At the r2SCAN+rVV10 level, hexagonal CoThGeH₂ (P6̄m2, hexagonal) shows a volume per atom of 12.7 Å^3/atom.
At the r2SCAN level, LuHf3Rh2 (Fmm2) shows a volume per atom of 20.1 Å^3/atom.
At the r2SCAN+rVV10 level, triclinic Hg₄O₂BrF (P1̄, triclinic) shows a volume per atom of 20.0 Å^3/atom.
According to r2SCAN, tetragonal Al₅NiTi₂Si₂ (I4/mmm, tetragonal) (spin-unpolarized) has a volume per atom of 14.3 Å^3/atom.
According to r2SCAN+rVV10, monoclinic Bi₆AgS₉ (C2/m, monoclinic) has a volume per atom of 25.2 Å^3/atom. As measured, Bi6AgS9 (C2/m) has a volume of 25.48 Å³/atom (diffraction).
At the r2SCAN+rVV10 level, hexagonal Ba₂Ge (P6̄2m, hexagonal) shows a volume per atom of 37.8 Å^3/atom. When Ba2Ge (Pnma) is measured, the volume is 38.42 Å³/atom (diffraction).
According to PBEsol, monoclinic VMnPb₂O₆ (P2₁/m, monoclinic) has a volume per atom of 14.7 Å^3/atom.
According to r2SCAN, monoclinic K₂SbBr₆ (P2₁/c, monoclinic) has a volume per atom of 33.9 Å^3/atom.
At the r2SCAN level, trigonal BaLi₂Te₂ (P3̄m1, trigonal) shows a volume per atom of 31.6 Å^3/atom.
According to rev-vdW-DF2, cubic TlCsCl₃ (Fm3̄m, cubic) has a volume per atom of 34.4 Å^3/atom.
At the r2SCAN level, tetragonal Ga₅Rh₄Ru (P4/m, tetragonal) shows a volume per atom of 13.5 Å^3/atom.
According to r2SCAN+U, orthorhombic CrMn₂LiO₄ (Imma, orthorhombic) has a volume per atom of 9.7 Å^3/atom.
At the r2SCAN+U level, MgMn2O4 (Imma) shows a volume per atom of 10.6 Å^3/atom. In experiments on MgMn2O4 (I41/amd), the volume is 10.88 Å³/atom (diffraction).
At the r2SCAN+rVV10 level, Ba(ClO4)2 (Fddd) shows a volume per atom of 13.6 Å^3/atom. As measured, it has a volume of 13.84 Å³/atom (298 K, diffraction).
According to r2SCAN+U, Cs4CoFe3O8 (P1) has a volume per atom of 18.6 Å^3/atom.
According to r2SCAN, monoclinic BiAc₂O₃Br₃ (P2₁/m, monoclinic) has a volume per atom of 23.0 Å^3/atom.